formula & space group & system & experiment & method & result \\
\hline
Ni$_{4}$CuAgAl$_{6}$ & C2/m & cell parameters taken from Ti$_{4}$CuAgAl$_{6}$ & - & r2SCAN & lowest optical-branch frequency at the BZ center (negative for an imaginary mode) -67.12 1/cm \\
ruthenium (Ru) & Im$\bar{3}$m & - & Ru (P63/mmc): volume = 13.55 Å³/atom (diffraction) & EAM (force field) & cell volume per atom 13 Å^3/atom \\
HfIn2Al & I-4m2 & - & - & optB88-vdW & formation energy from the elements -0.1 eV atom⁻¹ \\
VAlB & Cmcm & - & - & r2SCAN & bulk resistivity at room temperature 21 μΩ cm \\